rhombohedral Al2B3P4As (R3m)
functional: r2SCAN meta-GGA
volume: 15 Å³ per atom

Li2Se2SbPS2 (Pm), on the lattice of Li2Se2AsPS2
functional: HSE06 hybrid DFT
calculated band gap: 0.0 eV

rhombohedral CdAt2 (R-3m)
functional: DD-r²SCANH
calculated smallest direct gap: 2.773 eV

monoclinic Pb5Si4C3 (Pm)
functional: LAK
calculated band gap: 0.0 eV

orthorhombic Nb6Cr5Ni (Immm)
functional: DFT (PBEsol)
elastic Debye temperature: 387.3 K

monoclinic Co6PtNi (C2/m)
functional: PET-OMat-S (machine-learned potential)
remark: without LO-TO splitting
top optical phonon: 243 cm⁻¹

hexagonal UPd2Al3 (P6/mmm)
functional: HSE06 hybrid DFT
remark: not the ground state
density of states within about 0.2 eV of the Fermi level: 0.338 states/eV per atom
spin polarisation near the Fermi level: -12.44 %
largest spin moment on one atom: 2.536 μB
measured: ordered moment 0.85 μB (hexagonal, for U)

tetragonal PbB2Te4 (I422)
functional: MACE-MPA-0 (machine-learned potential)
bulk modulus: 31 GPa

InSbSSe2 (P3m1), +1% uniaxial strain along [11-20]
functional: M05-2X
calculated smallest direct gap: 2.860 eV
median energy of the optical transitions: 5.880 eV

rhombohedral BaSrRhGe (R3m), -2% biaxial strain parallel to (0001)
functional: r2SCAN meta-GGA
lattice constant a: 4.257 Å
lattice constant c: 26.03 Å
density: 4.883 g/cm³
mean distance to the nearest neighbour: 2.861 Å
shortest distance from Ge to its first shell of neighbours: 2.459 Å
longest distance from Ge to its first shell of neighbours: 2.459 Å

Ta2MoTe6 (P-6m2)
functional: HSE06 hybrid DFT
calculated band gap: 0.0 eV

PdSiS4 (P2/m)
functional: rev-vdW-DF2
density: 3.953 g/cm³
mean distance to the nearest neighbour: 2.319 Å
lattice constant a: 5.527 Å
lattice constant b: 3.385 Å
lattice constant c: 5.902 Å
β of the conventional cell: 91.68 °

Fe8Co4PbGe3 (P-43m)
functional: r2SCAN meta-GGA
density of states within about 0.4 eV of the Fermi level: 0.655 states/eV per atom
spin polarisation near the Fermi level: -41.72 %
shear modulus (Hill average): 67.03 GPa
Young's modulus (Hill average): 176.7 GPa
elastic constant C11: 198.4 GPa
elastic constant C12: 143.5 GPa

MoNbAs3 (C2/m), -2.4% biaxial strain in the (100) plane
functional: GAM
density of states within about 0.2 eV of the Fermi level: 0.494 states/eV per atom

monoclinic Sr3MoO6 (P21/c), -2% biaxial strain parallel to (100)
functional: r2SCAN meta-GGA
longest distance from O to its first shell of neighbours: 1.936 Å
strain normal to the (100) plane: 2.647 %

hexagonal NiGe (P63/mmc)
functional: HSE06 hybrid DFT
remark: doubtful: it includes the strain energy of another functional's geometry
energy relative to the P213 structure: -92.85 meV/atom

BeAg2TiTe4 (Ama2)
functional: PET-MAD-S 1.6 (machine-learned potential)
volume: 29 Å³ per atom

trigonal Ag2NiSn (P3m1)
functional: r2SCAN meta-GGA
density of states within about 0.2 eV of the Fermi level: 0.363 states/eV per atom

hexagonal MoWS2Te2 (P-6m2)
functional: DFT-LDA
remark: doubtful: the gap is so narrow that the bands may be crossed or inverted
calculated smallest direct gap: 0.292 eV

WNiP (P-62m)
functional: r2SCAN meta-GGA
volume: 12 Å³ per atom

orthorhombic VIr2 (Cmcm)
functional: LDA (VWN)
density of states within about 0.2 eV of the Fermi level: 0.966 states/eV per atom

tetragonal Sr2IrPt3Tl4 (P-4m2)
functional: DFT-LDA
density of states within about 0.2 eV of the Fermi level: 0.458 states/eV per atom

hexagonal Ag3Sn (P63/mmc), +1.6% biaxial strain in (10-10), no Poisson relaxation
functional: r2SCAN meta-GGA
energy relative to the unstrained cell: 5.509 meV/atom
mean in-plane stress, positive in tension: 2.807 GPa

hexagonal WReS2Se2 (P-6m2)
functional: DFT-LDA
density of states within about 0.2 eV of the Fermi level: 0.514 states/eV per atom

monoclinic Cd2HgMgTe4 (Cm)
functional: r2SCAN meta-GGA
mean electron mass: 0.09 electron masses

AuIn2 (Fm-3m), +3% biaxial strain in the (110) plane
functional: TM
volume: 24 Å³ per atom
measured: unstrained AuIn2 (Fm-3m): volume 22.91 Å³/atom (diffraction)

tetragonal Rh5TlAl4 (P4/mmm), sheared by +1.2% between the [100] and [001] axes
functional: PET-OMAD-S (machine-learned potential)
energy relative to the unstrained cell: 0.392 meV/atom
shear stress: 0.748 GPa

monoclinic C10H4F3NO2S (P21/c), external pressure of 6 GPa
functional: HSE06+D3(BJ)
remark: without LO-TO splitting
top optical phonon: 3366 cm⁻¹

hexagonal Pd2Si (P63/mmc), external pressure of 20 GPa
functional: vdW-DF
density of states within about 0.2 eV of the Fermi level: 0.393 states/eV per atom

rhombohedral Hf3Mn4Al (R-3m)
functional: rev-vdW-DF2
net moment: 0.6 μB per atom

orthorhombic VFeCoPt (Pmmm)
functional: PET-OMat-S (machine-learned potential)
bulk modulus: 150 GPa

tetragonal MnInGe (I4mm), in the unit cell of MnAlGe
functional: PBEsol+SOC
calculated smallest direct gap: 0.378 eV